Calculated properties

HfAgScS4 (Imma, orthorhombic) was studied in PET-OMAD-S (machine-learned potential), where its volume per atom equals 21.1 A^3/atom.
Within SOGGA11, InAl4P4Sb (Imm2) (remark: without LO-TO splitting) is found to have a top zone-centre optical mode of 424 cm^-1.
Within PET-OMat-S (machine-learned potential), MnO (Cm, monoclinic) (under 8 GPa) (remark: doubtful: it relaxed to a cell whose proportions differ from the given one's by over 8%) is found to have a volume per atom of 13.4 A^3/atom. As measured, MnO (Fm-3m) at ambient pressure has a volume of 10.99 Å³/atom (diffraction).
Within PET-OMat-S (machine-learned potential), Pd3Ni (P4/nmm, tetragonal) is found to have a ΔEf of 0.00 eV per atom.